First-principles data

mTASK predicts that MgCs2H4 (I4/mmm, tetragonal) ((100) biaxial strain, ε = -1.2%) has a computed smallest direct gap of 7.037 eV.
HSE06 hybrid DFT gives ordered Si0.5Ge0.5O2 (Cc, monoclinic) a highest zone-centre vibration of the computed cell of 1137 cm⁻¹ and an energy of mixing from GeO2 and SiO2 in the Ama2 structure of 9.996 meV/atom.
HSE06 hybrid DFT gives AlTa4 (I4/m, tetragonal) a density of states within about 0.2 eV of the Fermi level of 0.407 states/eV per atom.
optPBE-vdW predicts that Pb3SnS2Se2 (Cmmm) has a formation energy of -0.61 eV/atom.
r2SCAN meta-GGA gives AlCo2Si2 (P-3m1, trigonal) a lowest optical phonon at the zone centre (negative if imaginary) of 222.5 cm⁻¹.
DFT (PBEsol) gives ordered Sc0.2Ga0.6In0.2N (Imm2, orthorhombic) (remark: doubtful: the cell and its end members may not have kept one structure) an energy of mixing from Sc4InN5 and Ga4InN5 in the Immm structure of 24.77 meV/atom.
r2SCAN meta-GGA predicts that Hf3NbC4 (Cmmm) has a density of states within about 0.2 eV of the Fermi level of 0.193 states/eV per atom.
EV93 predicts that ordered Na0.5Li2.5H2At (C222, orthorhombic) has a computed band gap of 3.50 eV.
rMGGAC predicts that zinc-blende aluminum nitride (-1.5% strain along the [111] axis, no transverse cell relaxation) has a computed smallest direct gap of 5.305 eV. Experiment gives AlN (F-43m) a smallest direct gap of 5.93 eV (film, spectroscopic ellipsometry).
r2SCAN+SOC gives NbZrGe2O8 (Immm, orthorhombic) (under 5 GPa) a density of states within about 0.4 eV of the Fermi level of 0.138 states/eV per atom.
DFT-LDA gives ordered Cs0.5Rb0.5NaS (P4mm, tetragonal) a hole mass (harmonic mean over directions) of 1.169 m_e.
DFT-LDA gives ordered CsO4I0.5Br0.5 (I-4m2, tetragonal) a highest zone-centre vibration of the computed cell of 844.4 cm⁻¹.
r2SCAN meta-GGA gives delafossite CuYO2 (R-3m, rhombohedral) ((11-20)-plane biaxial strain: +2%, cell clamped out of plane) (remark: without LO-TO splitting) a highest zone-center phonon of 638 cm-1.
vdW-DF-cx gives Ca2ZnO3 (C2/m) (remark: doubtful: it includes the strain energy of another functional's geometry) a formation energy of -2.69 eV/atom.
DFT-LDA predicts that ZnCd2SeTe2 (P3m1) (remark: without LO-TO splitting) has a highest zone-center phonon of 192 cm-1.
HSE06 hybrid DFT predicts that Ta2Ba2O7 (Imma, orthorhombic) has a volume of 14.8 Å³/atom.
HSE06 hybrid DFT gives LiLa2AuO2Te2 (P-4m2) (+1.5% biaxial strain in the (001) plane) a volume of 21.9 Å³/atom.
HSE12s gives Ni4PtMn (Cmmm, orthorhombic) a volume of 13.5 Å³/atom.
r2SCAN meta-GGA gives Al5PBi2Sb2 (R3m) (+1.6% biaxial strain in the (0001) plane, other dimensions held) a mean distance to the nearest neighbour of 2.626 Å, a shortest distance from Bi to its first shell of neighbours of 2.720 Å and a longest distance from Bi to its first shell of neighbours of 2.759 Å.
DFT-LDA gives CoNi3 (R-3m) (remark: doubtful: it includes the strain energy of another functional's geometry) a formation energy of 0.02 eV/atom.
MACE-MPA-0 (machine-learned potential) gives Hf3Mn2In (Cmmm) (on the lattice of Hf3Ti2In) (remark: without LO-TO splitting) a highest zone-center phonon of 149 cm-1.
DFT-LDA gives Fe2AlSi (P4/mmm) (-3.6% biaxial strain in the (100) plane) (remark: without LO-TO splitting) a highest zone-center phonon of 458 cm-1.
HSE06+D3(BJ) gives TiPt2Se4Te2 (P-3m1) (+1% uniaxial strain along [11-20]) a magnetic moment of 0.05 μB/atom.
DFT-LDA predicts that Ba2BN2I (R-3m, rhombohedral) (remark: without LO-TO splitting) has a highest zone-center phonon of 1749 cm-1.